Computed values

Calculations on CuAl2Sn2P5 [P-4] with r²SCAN+rVV10 yield a net magnetic moment μ of 0.00 Bohr magnetons per atom.
With r²SCAN+rVV10, we obtain for K2NbSe3 [P63/mcm] a density of 4.17 g cm⁻³, a ΔE vs. competing phases of 122 meV per atom, a crystal binding energy relative to isolated atoms of 3.94 eV atom⁻¹ and a density of states at the Fermi level of 0.58 per eV per atom.
Calculations on Sc3AsSe6 [C2] with r²SCAN+rVV10 yield a computed minimum direct energy gap of 1.33 eV.
With r2SCAN, we obtain for Ti3Co2NiCuIn [Pmm2] a formation energy from the elements of -0.27 eV atom⁻¹.
Calculations on ZnNi2GeO5 [P63/mmc] with r²SCAN+U yield a net magnetic moment μ of 0.00 Bohr magnetons per atom.
Calculations on Ba3ZnP3 [P1] (non-spin-polarized) with r2SCAN yield a computed bandgap energy of 0.00 eV.
Calculations on LaBiFe2O6 [Pmc21] with HSE06 yield a computed minimum direct energy gap of 3.60 eV. As measured, LaBiFe2O6 (orthorhombic perovskite, Pnma) has a band gap of 2.17 eV (ceramic, UV-Vis-NIR diffuse reflectance).
With r2SCAN, we obtain for Mn3CAs [P-4m2] a formation energy from the elements of -0.13 eV atom⁻¹.